DFT results

We ran DFT (PBEsol) on the (10-10) face of ordered Sr0.5Ca0.5Mg2 (#186) (16.5 Å thick layer) and found that its workfunction is 3.01 eV.

When the (11-20) surface of WC-type TaC (P-6m2) (9.2 Å film) is calculated with DFT (PBEsol), the workfunction is 3.88 eV. In experiments on TaC (Fm-3m), the work function is 3.7 eV (in vacuum, approximate).

When the (010) surface of ZrTi3N4 (C2/m) (4.6 Å film) is calculated with DFT (PBE), the workfunction is 3.09 eV.

We ran PBE+D3(BJ) on the (10-11) face of Ag4Te3 (#166) (7.2 Å thick layer) and found that its workfunction is 5.00 eV.

When the (010) face of TiMo (#65) (21.0 Å thick layer) is calculated with RPBE, the workfunction is 4.46 eV.

We ran r2SCAN meta-GGA on the (110) face of B2 NiAl (#221) (6.1 Å thick layer) and found that its workfunction is 4.83 eV. In the lab, the (110) surface of NiAl (Pm-3m) shows a work function of 4.81 eV (CsCl structure (B2), (110) face, photoemission low-energy cutoff).

When the (110) surface of B2 CaCd (Pm-3m) (10.7 Å film) is calculated with DFT (PBEsol), the workfunction is 3.22 eV.

We ran r2SCAN+rVV10 on the (11-20) face of HfNb2 (#164) (4.7 Å thick layer) and found that its workfunction is 4.33 eV.

When the (0001) face of hcp Cu (#194) (10.5 Å thick layer) is calculated with DFT (PBE), the workfunction is 4.77 eV. In the lab, Cu (fcc, Fm-3m) shows a work function of 4.6 eV.

When the (110) surface of PbBi (P4/mmm) (7.5 Å film) is calculated with PW91, the workfunction is 3.98 eV.

We ran DFT (PBEsol) on the (100) face of PdNiSi2 (#4) (9.0 Å thick layer) and found that its workfunction is 4.97 eV.

We ran r2SCAN meta-GGA on the (110) face of cubic BAs (5.1 Å thick layer) and found that its workfunction is 5.70 eV.

We ran DFT (PBE) on the (010) face of NbSn2 (#70) (5.0 Å thick layer) and found that its workfunction is 3.97 eV.

We ran DFT (PBE) on a (100) film of CaBGeP (about 8 Å thick (on the ordered crystal's own axes), with Pb for the outermost Ge) and found that its workfunction is 3.58 eV.

We ran WC on a neutral vacancy on the Ta sublattice in a sheet of TaS2 (periodic cell with 36 atoms) and found that its workfunction is 6.00 eV.

When the (100) face of Cr2Tl (#139) (4.5 Å thick layer) is calculated with DFT (PBE) (remark: doubtful), the workfunction is 4.21 eV.